Crystal  Space group  System  Method  Remark  Result  experiment
Fe5Ni7  C2/m, monoclinic  -  PBEsol  doubtful  density of states within about 0.4 eV of the Fermi energy 0.944 states/eV per atom  -
Nb2NiAl3  P63/mmc, hexagonal  -1.2% biaxial strain in the (10-10) plane  r2SCAN  -  density of states within about 0.4 eV of the Fermi energy 0.443 states/eV per atom; ΔE vs. the undeformed cell 5.412 meV atom⁻¹; half-trace of the in-plane stress tensor (compression negative) -4.814 GPa  -
Ba8LaYN10  P4  -  PBEsol  -  density of states within about 0.4 eV of the Fermi energy 1.008 states/eV per atom  -
VZnHgGa  I4/mmm  -  vdW-DF3-opt1  -  density of states within about 0.4 eV of the Fermi energy 0.613 states/eV per atom  -
SrLa3Mg4  P4/mmm, tetragonal  -  PBEsol  -  density of states within about 0.4 eV of the Fermi energy 1.048 states/eV per atom  -
InB5N4P2  P-6m2, hexagonal  -  LDA  -  density of states within about 0.4 eV of the Fermi energy 0.146 states/eV per atom  -
Co2HfZr2S8  C2/m, monoclinic  -  OFR2  -  density of states within about 0.4 eV of the Fermi energy 0.422 states/eV per atom  -
Co4FePtNi12  P-1, triclinic  -  GAM  -  density of states within about 0.4 eV of the Fermi energy 1.202 states/eV per atom; spin polarisation near the Fermi level -76.16 %; highest spin moment of any atom 2.927 μB  -
Ni4B3  Pnma, orthorhombic  at 6 GPa  r2SCAN  -  density of states within about 0.4 eV of the Fermi energy 0.319 states/eV per atom  -
Co5Si6  Immm, orthorhombic  -  PBEsol+SOC  -  density of states within about 0.4 eV of the Fermi energy 0.530 states/eV per atom; highest spin moment of any atom 0.559 μB; magnitude of the largest atomic orbital magnetic moment 0.016 μB  -
MgHfPtZn  P-42m, tetragonal  -  r2SCAN+SOC  -  density of states within about 0.4 eV of the Fermi energy 0.361 states/eV per atom  -
Lu6O3N2  C2/m, monoclinic  -0.75% biaxial strain in the (100) plane  HSE06  -  density of states within about 0.4 eV of the Fermi energy 0.281 states/eV per atom  -
Mn3Co2PtNi2  Fmm2, orthorhombic  +1.2% biaxial strain in the (001) plane  HSEsol  doubtful: the run may have ended in a false, metastable or unconverged electronic or spin state  density of states within about 0.4 eV of the Fermi energy 0.338 states/eV per atom; highest spin moment of any atom 3.962 μB  -
IrCr2SbO8  Cmmm, orthorhombic  -0.75% uniaxial strain along [001]  PBEsol  -  density of states within about 0.4 eV of the Fermi energy 0.274 states/eV per atom; spin polarisation near the Fermi level 78.73 %; highest spin moment of any atom 2.300 μB; ΔE vs. the undeformed cell 0.733 meV atom⁻¹; tension-positive uniaxial stress -2.837 GPa  -
CrGaBr2F  P4/mmm, tetragonal  spins alternating (001) planes  r2SCAN  -  density of states within about 0.4 eV of the Fermi energy 0.128 states/eV per atom; highest spin moment of any atom 3.470 μB  -
MgFePdPt  Pmm2  -  r2SCAN  -  density of states within about 0.4 eV of the Fermi energy 0.509 states/eV per atom; spin polarisation near the Fermi level -56.20 %; highest spin moment of any atom 3.371 μB; E − E(Pmmm ordering) -3.309 meV atom⁻¹  -
CoCu6Al7  P2/m, monoclinic  -  mBEEF  doubtful: the k-mesh, or the interpolation on it, may be too coarse  density of states within about 0.4 eV of the Fermi energy 0.248 states/eV per atom  -
NiPdIn2  Pmm2, orthorhombic  -  GAM  -  density of states within about 0.4 eV of the Fermi energy 0.441 states/eV per atom  -
MgTaRuCu  F-43m, cubic  -  PBEsol  -  density of states within about 0.4 eV of the Fermi energy 0.725 states/eV per atom  -
Cd4Cu2S5O  C2/m, monoclinic  -  PBEsol  -  density of states within about 0.4 eV of the Fermi energy 0.252 states/eV per atom  -
Pd8Ga6SnGe  R3, rhombohedral  -  WC  -  density of states within about 0.4 eV of the Fermi energy 0.218 states/eV per atom  -
Sc8C2N2Se3S  C2/m, monoclinic  -4.5% biaxial strain in the (001) plane, other dimensions held  r2SCAN  -  density of states within about 0.4 eV of the Fermi energy 0.239 states/eV per atom; ΔE vs. the undeformed cell 71.81 meV atom⁻¹; half-trace of the in-plane stress tensor (compression negative) -17.77 GPa  -
Tl2YBiS4  Cmmm  P2/m order with 62% unlike pairs  r2SCAN  -  density of states within about 0.4 eV of the Fermi energy 0.359 states/eV per atom  -
Mn3Sn2  Pnma, orthorhombic  -0.75% biaxial strain in the (001) plane  HSE12  -  density of states within about 0.4 eV of the Fermi energy 0.281 states/eV per atom; spin polarisation near the Fermi level -2.13 %; highest spin moment of any atom 4.438 μB  unstrained Mn3Sn2 (Pnma): ordered moment = 3 μB (powder, for Mn, neutron diffraction at low temperature)